DFT results

GaSiCN (P3m1) by HSE06 hybrid DFT → V/N 10.7 Å³ per atom
GaInCu$_{2}$Te$_{4}$ (I$\bar{4}$) by HSE06 hybrid DFT → V/N 29.1 Å³ per atom
barium disilicide (BaSi$_{2}$) (P6/mmm), uniaxially strained by +1% along [11$\bar{2}$0] by DFT-LDA → V/N 23.8 Å³ per atom; vs observed: unstrained BaSi2 (P6/mmm): volume = 26.87 Å³/atom (diffraction)
Al$_{2}$WTi$_{3}$ (P4/mmm) by PET-MAD-S 1.6 (machine-learned potential) → V/N 16.1 Å³ per atom
RhPSe (P2$_{1}$3) by r2SCAN meta-GGA → V/N 16.5 Å³ per atom
ZnTi$_{2}$N (P6$_{3}$/mmc), uniaxially strained by +2.4% along [1$\bar{1}$00] by DFT (PBEsol) → V/N 12.9 Å³ per atom
NbLaS$_{4}$ (C2/c) by MACE-MPA-0 (machine-learned potential) → V/N 23.8 Å³ per atom
Bi$_{3}$SbS$_{3}$Te$_{3}$ (Pm), uniaxially strained by -1.6% along [010] by rVV10 → V/N 30.8 Å³ per atom